DFT results

- InAg3S2 (Ibam): LAK (remark: doubtful: it includes the strain energy of another functional's geometry) formation energy per atom -0.17 eV per atom
- Pb2SeTe (P-1), (001) surface, 21.8 Å film: HSE06@PBE calculated band gap 0.87 eV [measured: bulk PbSe0.5Te0.5 (alloy, Fm-3m): band gap 0.3 eV (300 K, optical gap)]
- tetragonal SrTiO3 (I4/mcm), (100) surface, 5.4 Å film: DFT (PBE) VBM depth below vacuum 5.53 eV [measured: SrTiO3 (cubic perovskite, Pm-3m): ionisation energy 7.5 eV ((001) face, photoelectron spectroscopy)]
- Mn3O4 (I4_1/amd), S_O, sublattice concentration 1/16: RPBE (remark: not the ground state) M_tot per cell 51.98 μ_B, largest local spin magnetic moment μ_spin 4.552 μ_B
- LaNaO2 (I4_1/amd), (001) slab, 11.4 Å thick film: DFT (PBE) conduction band minimum below the vacuum level 1.04 eV
- Al3P2As (I-4m2), (100) slab, 7.9 Å thick film: DFT (PBEsol) (remark: doubtful: it includes the strain energy of another functional's geometry) E_surf 0.91 J m⁻²
- GaB2As3 (Cmc21), (110) surface, 5.4 Å film: PBE+D4 conduction band minimum below the vacuum level 4.35 eV
- Sn2W (P6_222), (0001) slab, 7.5 Å thick film: DFT (PBE) E_surf 0.94 J m⁻²
- ReMo2S3Se3 (Cm), 2D form, 1-layer: PBE+D3(BJ) (remark: doubtful: the cells may differ in a second way, such as a distortion that only some of them made, so their differences needn't come from the stated change) average distance from each atom to its closest neighbor 2.430 Å, distance between the outermost atomic planes 3.452 Å, cell parameter a 3.197 Å, cell parameter along the b axis 16.81 Å
- ordered Sc0.5Al0.5N (P4/mmm), (110) slab, 8.6 Å thick film: DFT (PBEsol) VBM depth below vacuum 3.66 eV
- CuW (Cmme): DFT (PBE) electronic DOS g(E_F) 0.515 states/eV per atom
- CuPt-ordered InGaAs2 (R3m), (11-20) surface, 6.2 Å film: DFT (PBE) conduction band minimum below the vacuum level 4.35 eV
- TiSiO4 (Cmmm), (010) slab, 6.4 Å thick film: DFT-LDA VBM depth below vacuum 8.22 eV
- WTa, slab cut parallel to the (100) plane, thickness ~11 Å, Ru replacing the outermost W atoms: DFT (PBEsol) near-Fermi-level density of states (DOS, window half-width ≈ 0.2 eV) 0.855 states/eV per atom
- SnHfGe2O8 (Cmm2), V_O^{0} (site 4 of 4), 24-atom cell, chemical potentials of the pure elements: DFT (PBEsol) defect formation energy 4.13 eV
- AlGaO3 (R3c), (11-20) slab, 9.9 Å thick film: HSE06@PBE calculated direct band gap 3.793 eV [measured: AlGaO3 (alloy, R-3c): band gap 6.45 eV (film, XPS energy-loss onset)]
- ZnP2O6 (C2/c), (001) slab, 9.5 Å thick film: DFT (PBE) VBM depth below vacuum 7.25 eV
- MoTiTe4, Bi_Ti in a sheet, 25% Bi-doped: r2SCAN meta-GGA (remark: doubtful) work function φ 4.97 eV
- Co2Ge (Pnma), (010) slab, 5.7 Å thick film: DFT (PBEsol) near-Fermi-level density of states (DOS, window half-width ≈ 0.2 eV) 1.244 states/eV per atom, DOS spin polarization near E_F -53.98 %, largest local spin magnetic moment μ_spin 1.300 μ_B
- B2 AlNi, (110) slab, 8.1 Å thick film: DFT (PBE) (remark: doubtful: it includes the strain energy of another functional's geometry) E_surf 1.53 J m⁻²
- galena (PbS) (Fm-3m), (110) slab, 10.6 Å thick film: DFT (PBE) conduction band minimum below the vacuum level 4.26 eV [measured: PbS (Fm-3m): electron affinity 4.6 eV (300 K)]
- Si2GeN4 (P1): DFT (PBE) (remark: doubtful: it includes the strain energy of another functional's geometry) excess enthalpy over a mechanical mixture of P31c Ge3N4 and P31c Si3N4 6.732 meV atom⁻¹
- VHfSi (P4/nmm), Al_Si, sublattice concentration 1/8: SevenNet-0 (machine-learned potential) energy of substitution 1.72 eV
- Mn2Sb (P4/nmm), (100) slab, 9.7 Å thick film: DFT (PBEsol) (remark: not the ground state) near-Fermi-level density of states (DOS, window half-width ≈ 0.2 eV) 0.970 states/eV per atom, DOS spin polarization near E_F -22.88 %, largest local spin magnetic moment μ_spin 3.509 μ_B